Calculated properties

When D1a MoNi$_{4}$ is calculated with HISS, the volume is 11.1 Å³ per atom. Experimentally, it has a volume of 11.66 Å³/atom (diffraction).

When CdLaCuGa2 (I-4m2) is calculated with PBEsol, the phonon-limited resistivity at 300 K is 15.0 μΩ cm.

We ran HSE06 on CaMgAg4Se8 (I-4) and found that its bulk modulus is 45 GPa.

When Sc$_{3}$CoAl$_{3}$Sn$_{2}$ (P-62m, No. 189) is calculated with PBEsol, the elastic constant C33 is 170.8 GPa, the elastic constant C44 is 84.37 GPa, the Poisson's ratio (Hill average) is 0.217, the longitudinal speed of sound in a polycrystal is 5.914 km/s, the transverse speed of sound in a polycrystal is 3.554 km/s and the elastic Debye temperature is 442.0 K.

We ran HISS on HfAg$_{5}$ (P4/mmm, No. 123) (remark: without LO-TO splitting) and found that its highest zone-center phonon is 156 cm⁻¹.

We ran PBEsol on Ta2Zr2VN5 (P-6m2) and found that its elastic constant C33 is 766.4 GPa, its elastic constant C44 is 159.9 GPa, its Poisson's ratio (Hill average) is 0.239, its longitudinal speed of sound in a polycrystal is 7.301 km/s, its transverse speed of sound in a polycrystal is 4.276 km/s and its elastic Debye temperature is 640.0 K.

We ran r2SCAN on PtPd$_{2}$In (P4/mmm, No. 123) (remark: without LO-TO splitting) and found that its highest zone-center phonon is 192 cm⁻¹.

When NbS$_{2}$F$_{2}$ (P-1, No. 2) is calculated with rev-vdW-DF2 (remark: doubtful), the hole mass (harmonic mean over directions) is 3.647 m_e.

We ran r2SCAN on Al$_{2}$BP$_{3}$ (I-4m2, No. 119) and found that its lattice constant a is 3.609 Å, its lattice constant c is 16.01 Å, its density is 2.512 g/cm³ and its mean distance to the nearest neighbour is 2.208 Å.

When Cs$_{2}$SrZn$_{2}$Se$_{3}$S (Cm, No. 8) is calculated with optB86b-vdW (remark: doubtful: it includes the strain energy of another functional's geometry), the energy of mixing from Cs2SrZn2Se4 and Cs2SrZn2S4 in the C2/m structure is 9.885 meV/atom.

We ran HSE12s on ordered Ta$_{0.5}$Nb$_{0.5}$SiC$_{2}$ (P3m1, No. 156) (remark: without LO-TO splitting) and found that its highest zone-center phonon is 758 cm⁻¹.

We ran SOGGA on BaSr$_{2}$NiO$_{4}$ (C2/c, No. 15) and found that its largest spin moment on one atom is 1.248 μB and its energy of mixing from Ba3NiO4 and Sr3NiO4 in the R-3c structure is 14.98 meV/atom.

We ran HSE06 on RhAlF6 (R-3) and found that its computed smallest direct gap is 4.303 eV, its hole mass (harmonic mean over directions) is 4.498 m_e, its shear modulus (Hill average) is 49.60 GPa, its Young's modulus (Hill average) is 109.1 GPa, its elastic constant C11 is 98.67 GPa and its elastic constant C12 is -17.26 GPa.

When HfZrNbTe$_{6}$ (P3m1, No. 156) (-1.6% (0001) biaxial strain) is calculated with HSE06, the density of states within about 0.2 eV of the Fermi level is 0.364 states/eV per atom.

When ordered Ge$_{0.5}$Si$_{0.5}$O$_{2}$ (P222$_{1}$, No. 17) is calculated with PBEsol, the lowest optical phonon at the zone centre (negative if imaginary) is 32.16 cm⁻¹.

When Y$_{3}$Ru$_{2}$Cd (P4/mmm, No. 123) is calculated with PBEsol, the bulk modulus is 88 GPa.